First-principles data

When LuMn₆Ge₆ (P6/mmm, No. 191) is calculated with PBE, the site magnetic moment (max.) is 2.05 μB, the saturation magnetization is 0.00 T, the magnitude of the spin polarisation P at the Fermi energy is 0.0 % and the min(E_non-FM) − EFM is -7 meV per magnetic atom. In experiments on LuMn6Ge6 (P6/mmm), the ordered moment is 1.86 μB (for Mn, 300 K, neutron powder diffraction).
We ran r²SCAN on ordered YGa₀.₅Al₂.₅ (Amm2, No. 38) and found that its E_form is -0.5 eV per atom.
We ran r2SCAN+rVV10 on Si₂B₁₅O₁₃S₉ (P-1, No. 2) and found that its ρ is 2.31 g cm⁻³, its energy relative to competing phases is 38 meV atom⁻¹ and its crystal binding energy relative to isolated atoms is 5.98 eV per atom.
When CsLi4CrTe4 (Imma) is calculated with r²SCAN, the site magnetic moment (max.) is 3.20 μB, the saturation magnetization is 0.00 T and the min(E_non-FM) − EFM is -3 meV per magnetic atom.
We ran r²SCAN on ZnIrF6 (R-3) and found that its calculated band gap is 0.5 eV.
We ran r2SCAN+rVV10 on SrNbO₂N (Ima2, No. 46) and found that its E_form is -2.6 eV per atom.
When NaClO4 (F-43m) is calculated with PBE, the mean atomic volume is 17 A^3/atom. Measurements on it find a volume of 15.88 Å³/atom (diffraction).
We ran r²SCAN on PtAuF₆ (C2/m, No. 12) (remark: the magnetic order is undecided) and found that its site magnetic moment (max.) is 0.61 μB, its saturation magnetization is 0.00 T and its min(E_non-FM) − EFM is -0.4 meV per magnetic atom.
We ran PBE on TbCr₂B₆ (Immm, No. 71) (remark: 4f moments left out) and found that its magnetic moment per atom is 0.0 Bohr magnetons per atom.
We ran r²SCAN on Hf₂NbN₂ (I4/mmm, No. 139) and found that its ρ is 11.93 g cm⁻³, its crystal binding energy relative to isolated atoms is 7.21 eV per atom and its density of states at the Fermi level is 0.37 per eV per atom.
When SrCd₃O₄ (Pm-3m, No. 221) is calculated with HSE06, the calculated band gap is 1.0 eV.
When ThCo₃Ni₂ (Cmmm, No. 65) is calculated with r²SCAN, the ρ is 10.31 g cm⁻³, the energy relative to competing phases is 47 meV atom⁻¹, the crystal binding energy relative to isolated atoms is 5.06 eV per atom and the density of states at the Fermi level is 0.80 per eV per atom.
We ran the learned potential PET-MAD, at its own relaxed structure and not DFT's on AgTe₂O₅ (C2/c, No. 15) and found that its volume V after geometry optimisation with a machine-learned force field is 18.91 A^3/atom, its formation energy from a machine learning potential at its own optimized geometries is -0.723 eV per atom and its formation energy with respect to competing phases, with relaxations and energies from the same ML interatomic potential is 139 meV atom⁻¹.
We ran PBE on TaSi₂N₄ (P-6m2, No. 187) and found that its ρ is 5.45 g cm⁻³, its energy relative to competing phases is 92 meV atom⁻¹, its crystal binding energy relative to isolated atoms is 6.46 eV per atom and its density of states at the Fermi level is 0.31 per eV per atom.
We ran r²SCAN on K₂Ti₄O₉ (C2/m, No. 12) and found that its magnetic moment per atom is 0.0 Bohr magnetons per atom.
When NH4Se2Br3 (C2) is calculated with r2SCAN+D4, the E_form is -0.4 eV per atom.
We ran DD-r2SCANH with spin-orbit coupling on Rb₂Ga₂SeS₃ (Cm, No. 8) and found that its offset of the lowest direct gap above the band gap computed with DD-r²SCANH is 0.00 eV.
We ran r2SCAN+rVV10 on BaSr₂SnSe₄ (R-3m, No. 166) and found that its E_form is -1.9 eV per atom.
When BaPd3Al2 (P6/mmm) is calculated with r²SCAN, the mean atomic volume is 19 A^3/atom.
We ran HSE06 on K₂PtTe₂ (Immm, No. 71) and found that its calculated band gap is 1.4 eV.
We ran r²SCAN on Hf₂IrAl₃ (P6₃/mmc, No. 194) and found that its calculated band gap is 0.0 eV.
We ran G0W0 with spin-orbit coupling on Tl₂CdSe₄ (I-4, No. 82) and found that its calculated band gap is 0.8 eV. Measurements on Tl2CdSe4 (I-4) find a band gap of 0.84 eV (thiogallate type).
We ran r2SCAN+U on LiCo₂TeO₆ (Fdd2, No. 43) (remark: the magnetic order is undecided) and found that its site magnetic moment (max.) is 2.60 μB, its saturation magnetization is 0.33 T and its min(E_non-FM) − EFM is 0.0 meV per magnetic atom.
When Rh2Pt4GeSi (Cm) (no spin) is calculated with r²SCAN, the E_form is -0.4 eV per atom.